DFT results

When Rb2PtC2 [#164] is calculated with DFT-r2SCAN, the volume per atom is 26 Å³ per atom. Experimentally, it has a volume of 26.08 Å³/atom (diffraction).
We ran DFT-PBEsol on Sn6SSe2Te3 [#12] (+1% isotropic strain within the (001) plane) and found that its longest Se bond length in the first coordination shell is 2.993 Å and its lattice strain Δd/d0 of the (001) planes is -1.131 %.
We ran DFT-r2SCAN on Mg3S2Te [#156] (remark: doubtful: it includes the strain energy of another functional's geometry) and found that its ΔHf is -1.4 eV per atom.
We ran PET-OMAD-S (machine-learned potential) on Pt7Cu [#225] and found that its volume per atom is 15 Å³ per atom. Measurements on it find a volume of 14.77 Å³/atom (diffraction).
We ran DFT-PBEsol on Zr2Co2PSb [R3m] and found that its ΔHf is -0.9 eV per atom.
When Fe3Co2Ni [P-3m1] is calculated with DFT-PBE, the DOS near EF (about ±0.2 eV) is 1.194 states/eV per atom, the spin polarization ratio near the Fermi energy is -75.37 % and the largest local spin magnetic moment μ_spin is 2.682 Bohr magnetons.
We ran DFT-PBEsol on Hf2WMoN4 [C2/m] (+2.4% uniaxial strain along [010]) and found that its volume per atom is 11 Å³ per atom.
We ran r2SCAN+D3(BJ) on ordered SnS1.5Se0.5 [#156] (-0.5% isotropic strain within the (0001) plane) and found that its calculated min. direct gap is 1.349 eV.
When rutile GeO2 (at a pressure of 5 GPa) is calculated with revPBE+D3(BJ), the volume per atom is 9 Å³ per atom. In experiments on GeO2 (P42/mnm) at ambient pressure, the volume is 9.23 Å³/atom (diffraction).
We ran DFT-PBEsol on Ta3VO10 [Pm] and found that its volume per atom is 13 Å³ per atom.
We ran rev-vdW-DF2 on GeBi2Sb2S7 [#156] and found that its me* is 0.22 m₀.
When a sheet of C (-3% uniaxial strain along a shortest lattice vector) is calculated with LCBOP (force field) (remark: without LO-TO splitting), the highest phonon wavenumber at q = 0 (without LO–TO splitting) is 1669 cm⁻¹.
We ran DFT-PBE on a sheet of In2TaNbP4I4 (remark: doubtful) and found that its E_vac − E_CBM is 5.2 eV.
When Ga3Al2P5 [Cm] is calculated with HSE06@PBE, the calculated band gap Eg is 2.2 eV.
We ran Tersoff (force field) on SC16 GaAs (at a pressure of 1 GPa) and found that its minimum optical phonon frequency ω_min at the Γ point (imaginary modes negative) is 46.97 cm⁻¹.
We ran SevenNet-l3i5 (machine-learned potential) on La4N2Se3 [#58] and found that its ΔHf is -1.9 eV per atom.
We ran DFT-r2SCAN on ScAgTi2O6 [I-42m] and found that its calculated band gap Eg is 1.8 eV.
When CsNiVF6 [#74] is calculated with PBE+U, the magnetic moment is 0.0 μB per atom.
When Ru5Pt [#187] is calculated with TPSS, the calculated band gap Eg is 0.0 eV.
When HfTa2C2Si [#164] (at a pressure of 10 GPa) is calculated with DFT-PBE, the calculated band gap Eg is 0.0 eV.
When ScBAs2 [#8] (-1.5% isotropic strain within the (001) plane) is calculated with DFT-PBE, the volume per atom is 17 Å³ per atom.
We ran DFT-r2SCAN on GaAlTe3 [#12] and found that its ΔHf is -0.4 eV per atom.
When Sb2SeTe2 [#160] (+2% [11-20] uniaxial strain, lateral dimensions fixed) is calculated with PBE+D3(BJ), the strain-induced change in total energy is 2.943 meV/atom and the stress along the uniaxial loading direction (positive for tension) is 1.596 GPa.
When an atomically thin sheet of In6Se5S (biaxially strained in plane by +1%) is calculated with DFT-PBE (remark: doubtful), the E_vac − E_CBM is 4.6 eV.